Computed values

GeSn2N4 [Pm]
functional: LAK
electron effective mass: 0.16 electron masses

tetragonal CoNiGeSi [P4mm], (100)-plane biaxial strain: -1.5%
functional: GGA-PBEsol
volume: 11.8 Å³ per atom

MnCoPt3Pd3 [P-4m2], -3.6% uniaxial strain along [001], other dimensions held
functional: GGA-PBEsol
magnetic moment: 0.92 μB per atom

hexagonal AgCdN [P63/mmc]
functional: PBE+D3(BJ)
formation energy: 0.83 eV per atom

orthorhombic Ag3Cu3Sn2 [Pmm2], (001)-plane biaxial strain: -0.5%
functional: GGA-PBEsol
volume: 16.1 Å³ per atom

cubic Na2MnF6 [Fm-3m]
functional: GGA-PBEsol
Poisson's ratio (Hill average): 0.308
longitudinal speed of sound in a polycrystal: 3.779 km/s
transverse speed of sound in a polycrystal: 1.989 km/s
elastic Debye temperature: 285.9 K

monoclinic CdHgZn3Te5 [Cc]
functional: PET-OMAD-S (machine-learned potential)
bulk modulus: 45 GPa

MgZnSc4O8 [F-43m]
functional: SevenNet-0 (machine-learned potential)
bulk modulus: 140 GPa

Y4AsO4Cl [P2/m], -1% uniaxial strain along [010]
functional: GGA-PBE
volume: 17.3 Å³ per atom

In2AuSb3 [Imm2]
functional: PET-OMat-S (machine-learned potential)
lowest optical phonon at the zone centre (negative if imaginary): 30.60 cm⁻¹

tetragonal HfVN2 [P4/mmm], -3.6% [100] uniaxial strain, lateral dimensions fixed
functional: r²SCAN
remark: not the ground state
calculated band gap: 0.00 eV

trigonal PdNiIn3 [P3m1], uniaxial [0001] strain of -1.5%
functional: GGA-PBEsol
mean transverse strain: 0.447 %

tetragonal EuIn2Si2 [P4mm]
functional: PET-OMat-S (machine-learned potential)
elastic constant C11: 66.90 GPa
elastic constant C12: 21.18 GPa
elastic constant C13: 21.68 GPa
elastic constant C33: 53.73 GPa
elastic constant C44: -6.42 GPa

VAgIn2P7 [P21/m]
functional: GGA-PBE
formation energy: -0.02 eV per atom

trigonal SnSi3Ge4 [P3m1], (11-20)-plane biaxial strain: -1%
functional: GFN1-xTB (tight binding)
density of states within about 0.2 eV of the Fermi level: 0.063 states/eV per atom
energy relative to the unstrained cell: 1.864 meV/atom
mean in-plane stress, positive in tension: -1.178 GPa

trigonal CSi2 [P3m1]
functional: r²SCAN
formation energy: 0.22 eV per atom

hexagonal MnZnSe2 [P-6m2]
functional: GGA-PBE
remark: doubtful
density of states within about 0.2 eV of the Fermi level: 0.066 states/eV per atom
spin polarisation near the Fermi level: 74.67 %

hexagonal V2WMoTe8 [P-6m2]
functional: rev-vdW-DF2
magnetic moment: 0.14 μB per atom

Ba2ZrTe4 [I4/mmm]
functional: GGA-PBEsol
lattice constant a: 5.504 Å
lattice constant c: 17.29 Å
density: 5.557 g/cm³
mean distance to the nearest neighbour: 2.966 Å
shortest distance from Zr to its first shell of neighbours: 2.752 Å
longest distance from Zr to its first shell of neighbours: 2.902 Å

cubic perovskite BaRuO3 [Pm-3m], +0.75% shear strain between [110] and [001]
functional: GGA-PBEsol
calculated band gap: 0.00 eV

ThO2 [I41/amd]
functional: GGA-PBEsol
static dielectric constant: 12.7
observed: ThO2 (phase not stated): static permittivity 18.9 (298 K, at 0.3 MHz)

orthorhombic Si2N2O [Cmc21], (001)-plane biaxial strain: +3%
functional: r²SCAN
volume: 12.5 Å³ per atom
observed: unstrained Si2N2O (Cmc21): volume 11.76 Å³/atom (diffraction)

orthorhombic AgCuHgI4 [P222], (001)-plane biaxial strain: -2%
functional: GGA-PBE
longest distance from Ag to its first shell of neighbours: 2.856 Å
strain normal to the (001) plane: 2.421 %

trigonal InAlAsSb [P3m1]
functional: GGA-PBEsol
volume: 28.5 Å³ per atom